Simulation summary

Pt2AgAu (P2/m), +2% biaxial strain in the (001) plane
functional: hybrid DFT (HSE06)
remark: without LO-TO splitting
highest zone-center phonon: 185 cm⁻¹

β-molybdenum disilicide, (10-10) plane strained biaxially by +1.2%
functional: BEEF-vdW
remark: without LO-TO splitting
highest zone-center phonon: 394 cm⁻¹
measured: unstrained MoSi2 (I4/mmm): highest zone-centre phonon = 440 cm⁻¹ (Raman scattering)

TaPd (Pmma)
functional: HISS
remark: without LO-TO splitting
highest zone-center phonon: 199 cm⁻¹

LaYAgAl (P4mm)
functional: DFT (PBEsol)
remark: without LO-TO splitting
highest zone-center phonon: 229 cm⁻¹

WTi3SSe7 (P3m1)
functional: r2SCAN+D3(BJ)
remark: without LO-TO splitting
highest zone-center phonon: 374 cm⁻¹

K4Cu4SeS3 (Imm2), -1.2% biaxial strain in the (010) plane
functional: PET-OMAD-S+D3(BJ) (machine-learned potential)
remark: without LO-TO splitting
highest zone-center phonon: 361 cm⁻¹

MgPtPdSi (Pmmm)
functional: DFT (PBEsol)
remark: without LO-TO splitting
highest zone-center phonon: 321 cm⁻¹

Ni2AuIn (P4/mmm)
functional: optPBE-vdW
remark: without LO-TO splitting
highest zone-center phonon: 205 cm⁻¹

In2S2Se (Immm), lattice parameters set to Sc2S2Se values
functional: PET-MAD-S 1.6 (machine-learned potential)
remark: without LO-TO splitting
highest zone-center phonon: 388 cm⁻¹

Cu3NbSe3Te (R3m)
functional: DFT (r2SCAN)
remark: without LO-TO splitting
highest zone-center phonon: 313 cm⁻¹

NaGeO6I (P312)
functional: DFT (PBEsol)
remark: without LO-TO splitting
highest zone-center phonon: 692 cm⁻¹

In2AlBP4 (Amm2)
functional: DFT (r2SCAN)
remark: without LO-TO splitting
highest zone-center phonon: 585 cm⁻¹

La2MgZnN (P4/mmm), at 3 GPa
functional: SevenNet-l3i5 (machine-learned potential)
remark: without LO-TO splitting
highest zone-center phonon: 455 cm⁻¹

Rb2YGaBr6 (R-3), lattice parameters set to Rb2ScGaBr6 values
functional: DFT (PBEsol)
remark: without LO-TO splitting
highest zone-center phonon: 195 cm⁻¹

Ca2ZnO3 (Pnma)
functional: r2SCAN+D3(BJ)-ATM
remark: without LO-TO splitting
highest zone-center phonon: 580 cm⁻¹

ordered Hf0.5Zr0.5Ni2B2 (Cmmm), sheared by +3.6% between the [001] and [010] axes
functional: hybrid DFT (HSE06)
remark: without LO-TO splitting
highest zone-center phonon: 704 cm⁻¹